Simulation summary

vdW-DF2 run on Rb₄AgH₅ (R3̄m) finished: electron effective mass = 0.52 electron masses
LDA run on CH₇Ga₃O (P1̄), (010) plane strained biaxially by -2.4% finished: computed band gap = 2.51 eV
r2SCAN run on CdGeS2 (P4/mmm) finished: volume = 20.0 Å³ per atom
r2SCAN run on CoPt3 (Cmmm) finished: bulk modulus = 244 GPa
PBEsol run on ordered Ba₀.₂₅Ca₀.₇₅O₃ (C2) finished: reflectance at 589 nm = 10.60 %, refractive index at 589 nm = 1.965, extinction coefficient at 589 nm = 0.000, refractive index at 193 nm = 2.179, extinction coefficient at 193 nm = 0.538
HSE06 run on Ga₃PAs₂ (Immm) finished: volume = 18.2 Å³ per atom
r2SCAN+SOC run on RuPd3Ir2Si3 (Cm) finished: volume = 14.1 Å³ per atom
r2SCAN+D3(BJ) run on SiF4 (C2/c) finished: electron effective mass = 0.63 electron masses
MACE-MPA-0 (machine-learned potential) run on Li₂CuBiS₄ (I4̄2m) finished: bulk modulus = 39 GPa
PBEsol run on In3Ga4SbAs6 (R3m) finished: volume = 25.9 Å³ per atom
PBEsol run on ordered Sc₂Sn₀.₅Ge₀.₅Se (P2/m) finished: density of states within about 0.2 eV of the Fermi level = 0.317 states/eV per atom
EAM (force field) run on Fe₃Co₂Pt (P3̄m1) finished: lowest optical phonon at the zone centre (negative if imaginary) = 120.9 cm⁻¹
HSE06 run on cadmium germanium arsenide (I4̄2d), in the CdGeP₂ lattice finished: computed smallest direct gap = 1.249 eV; vs lab value: unstrained CdGeAs2 (I-42d): band gap 0.53 eV
rigid-ion Morse (force field) run on Ba2Si3O8 (P21), +0.75% biaxial strain in the (001) plane finished: energy relative to the unstrained cell = 0.366 meV/atom, mean in-plane stress, positive in tension = 0.495 GPa
PBEsol run on NdPd₂Pb₂ (I4/mmm) (remark: not the ground state) finished: density = 10.62 g/cm³, mean distance to the nearest neighbour = 2.857 Å, lattice constant a = 4.720 Å, lattice constant c = 10.83 Å, mean distance from the Pb site to its 5 nearest neighbours = 2.720 Å
rev-vdW-DF2 run on ordered Cu₂Hf₀.₅Zr₀.₅Se₃ (Pm), -0.8% [010] uniaxial strain finished: volume = 21.5 Å³ per atom
PET-OMAD-S (machine-learned potential) run on ZnRhTe (F-43m), +2.4% biaxial strain in the (110) plane finished: energy relative to the unstrained cell = 5.573 meV/atom, mean in-plane stress, positive in tension = 1.860 GPa
r2SCAN run on Hg₃Zn₂CdSe₃Te₃ (Cm) finished: formation energy = -0.42 eV per atom
HSE06 run on HfZr₆In (Amm2), -0.8% [001] uniaxial strain finished: density of states within about 0.4 eV of the Fermi level = 0.930 states/eV per atom, energy relative to the unstrained cell = 0.495 meV/atom, uniaxial stress, positive in tension = -0.990 GPa
PET-MAD-S 1.6 (machine-learned potential) run on MgPb₃Se₂Te₂ (Cmm2) (remark: without LO-TO splitting) finished: highest zone-center phonon = 251 cm⁻¹
revM11 run on AgFeClBr₃ (P1) finished: magnetic moment = 0.00 μB per atom
PBEsol run on Au₂NbSe (R3̄m) finished: bulk modulus = 124 GPa
TASK run on BaPdS₂ (Cmcm), -3% (001) biaxial strain, out-of-plane dimension fixed (remark: doubtful) finished: hole mass (harmonic mean over directions) = 1.218 m_e
HSE06 run on WAlO₄ (Cmmm), +1.5% [010] uniaxial strain, lateral dimensions fixed finished: computed band gap = 0.00 eV